Q: What does BEEF-vdW give for GaNbNi2 in #71?
A: The volume is 14 Å³ per atom.

Task: estimate the HSE06 hybrid DFT result for CoFe2Ge in #123.
Answer: formation energy -0.2 eV per atom

Task: estimate the DFT (PBEsol) result for PtS7SeSn3 in #160 (remark: doubtful: two programs disagree under PBEsol).
Answer: mean electron effective mass 0.50 electron masses

Q: What does rVV10 give for In5N4 in #166 (on the lattice of Sc5N4)?
A: The lowest optical phonon at the zone centre (negative if imaginary) is 59.97 cm⁻¹.

Task: estimate the DFT-LDA result for Cd2S2Se3Zn3 in #44 (remark: doubtful: it includes the strain energy of another functional's geometry).
Answer: formation energy -0.7 eV per atom

Q: What does PET-OMAD-S (machine-learned potential) give for B4Cr in #71 (+0.8% biaxial strain in the (001) plane)?
A: The volume is 7 Å³ per atom.
When unstrained B4Cr (Immm) is measured, the volume is 7.48 Å³/atom (293 K, diffraction).

Q: What does BEEF-vdW give for Cu3Ti-type Cu3Sn (+1.5% shear strain between [010] and [100])?
A: The density of states within about 0.2 eV of the Fermi level is 0.274 states/eV per atom, the energy relative to the unstrained cell is 0.547 meV/atom and the shear stress is 0.769 GPa.

Task: estimate the PBEsol+D3 result for Ca4F4STe in #12.
Answer: calculated smallest direct gap 2.200 eV

Q: What does r2SCAN meta-GGA give for Cl6Fr2InTl3 in #38?
A: The mean electron effective mass is 0.61 electron masses.

Task: estimate the r2SCAN meta-GGA result for As4HgSc4Se in #160 (+1.5% uniaxial strain along [11-20]).
Answer: calculated band gap 1.7 eV

Task: estimate the r2SCAN meta-GGA result for AuIr3 in #166 (-1% biaxial strain in the (0001) plane).
Answer: lattice constant a 2.729 Å, lattice constant c 27.49 Å, density 21.73 g/cm³, mean distance to the nearest neighbour 2.690 Å, shortest distance from Ir to its first shell of neighbours 2.678 Å and longest distance from Ir to its first shell of neighbours 2.885 Å

Q: What does BLYP give for Sc8S5O7 in C2 (remark: doubtful)?
A: The hole mass (harmonic mean over directions) is 0.794 m_e.